* orthorhombic ruthenium diboride: PBEsol cell volume per atom 8.8 Å³ per atom; vs measured: volume 8.97 Å³/atom (diffraction)
* ZrHf₃Se₈ (space group P3̄m1), at a pressure of 1 GPa: rVV10 cell volume per atom 25.1 Å³ per atom
* In₂CuLiTe₄ (space group I4̄2m): r2SCAN cell volume per atom 31.6 Å³ per atom
* InCdTlI₆ (space group P312): PBEsol cell volume per atom 40.6 Å³ per atom
* ZrTa₃C₄ (space group P6̄m2): PET-MAD-S 1.6 (machine-learned potential) cell volume per atom 11.6 Å³ per atom
* Ca₂MgNBi (space group P4/mmm): MS1 cell volume per atom 21.7 Å³ per atom
* LiRbBr₂ (space group Immm), [100] axis strained uniaxially by -0.75%: r2SCAN+SOC cell volume per atom 31.4 Å³ per atom; vs measured: unstrained LiRbBr2 (Cmcm): volume 31.56 Å³/atom (diffraction)
* NiCu₃ (space group Pm3̄m): r2SCAN cell volume per atom 11.2 Å³ per atom
* VPtS2Se2 (space group P3m1): rVV10 cell volume per atom 20.4 Å³ per atom
* monoclinic aluminum niobate (space group C2/m): PBEsol cell volume per atom 11.8 Å³ per atom
* ReTiS₃Se (space group P3m1): HSE06+D3(BJ) cell volume per atom 17.6 Å³ per atom
* V2WRh (space group P4/mmm): PBEsol cell volume per atom 13.8 Å³ per atom